crystal, symmetry, system, theory, remark, result, experiment
In2RhAu, P4/mmm, -, DFT (PBEsol), -, B0 137 GPa, -
ordered Sc0.25In0.25Al0.5N, P-4m2, under biaxial strain of -1.2% in the (100) plane, DFT (PBEsol), -, energy relative to the unstrained structure 3.841 meV per atom; ⟨σ∥⟩ (tension positive) -3.959 GPa, -
CaBaPBr, R3m, -, DFT (PBEsol), without LO-TO splitting, highest-frequency Γ mode without LO–TO splitting 243 1/cm, -
ZnNaSeH, R-3m, -, rev-vdW-DF2, -, volume per atom 18.5 Å^3/atom, -
SnNiHf, P63/mmc, -, DFT (r2SCAN), -, volume per atom 17.4 Å^3/atom, SnNiHf (F-43m): volume = 18.76 Å³/atom (diffraction)
Sc6Mg2O, Fm-3m, -, hybrid DFT (HSE06), -, volume per atom 21.0 Å^3/atom, -
Mg3BaO4, Cmmm, -, PBEsol+D3(BJ), doubtful, hole effective mass (harmonic mean over directions) 1.004 m_e, -
D022 Pd3V, I4/mmm, -, DFT (r2SCAN), -, lowest q = 0 optical phonon frequency ν_opt (minus sign if imaginary) 143.0 1/cm, -
VMoSi2, P2/m, -, TM, -, ΔEf -0.33 eV per atom, -
CuZr2Sb3, P-4m2, -, DFT (PBEsol), -, ΔEf -0.52 eV per atom, -
IrPb2O3, Immm, -, hybrid DFT (HSE06), -, calculated energy gap 0.00 eV, -
ScZn3InO6, R3m, -, GW (G0W0@r2SCAN), -, calculated energy gap 3.06 eV, -